Calculations on O₃SnZr [R-3] with HSE06+D3 yield a static permittivity of 15.8.

With r²SCAN, we obtain for M-type LuO₄Ta a volume of 11.8 Å³ per atom. Measurements on LuO4Ta (P2/c) find a volume of 11.92 Å³/atom (diffraction).

Calculations on interstitial Si in Sb8Se9S3 [P-1] with the study of a defect (r2SCAN+rVV10, against HSE06's band edges) yield a defect's formation energy in mid-gap, under the growth that favours it of 1.07 eV and an interstitial's formation energy in mid-gap, from its element of -0.13 eV.

With HSE06 with spin-orbit coupling where it matters, over all directions, we obtain for O₆Sb₂Zn [P4₂/mnm] a mean electron mass of 0.27 electron masses.

Calculations on the (001) surface of ordered Zr₀.₅Ti₁.₅As [I4mm] (sites: 1) with RPA, on RPBE's structures yield an adsorption energy of H in the RPA of -0.52 eV.

Calculations on N₂Zr₃ [R-3c] with r²SCAN yield a density of 6.93 g/cm³, a cohesive energy of 6.91 eV/atom and a states at Fermi level of 0.38 per eV per atom.

Calculations on BeTe₂Zn [P-4m2] with r2SCAN+rVV10 yield a theoretical band gap of 2.02 eV.

With r²SCAN, we obtain for the (010) surface of BCaGaO₄ [Ccc2] a surface energy of 0.42 J/m².

Calculations on Cr₄Nb₂Si₅ [Ibam] with r²SCAN yield a volume of 13.1 Å³ per atom.

Calculations on Pb2(PO4)I [P21/c] with r²SCAN yield a volume of 20.3 Å³ per atom.

With r²SCAN, we obtain for GdMg₂Rh [Cmcm] (remark: the magnetic order is undecided) a net moment of 0.00 μB per atom.

Calculations on In₂N₂NbTi₃ [P3m1] with LDA yield a volume of 13.9 Å³ per atom.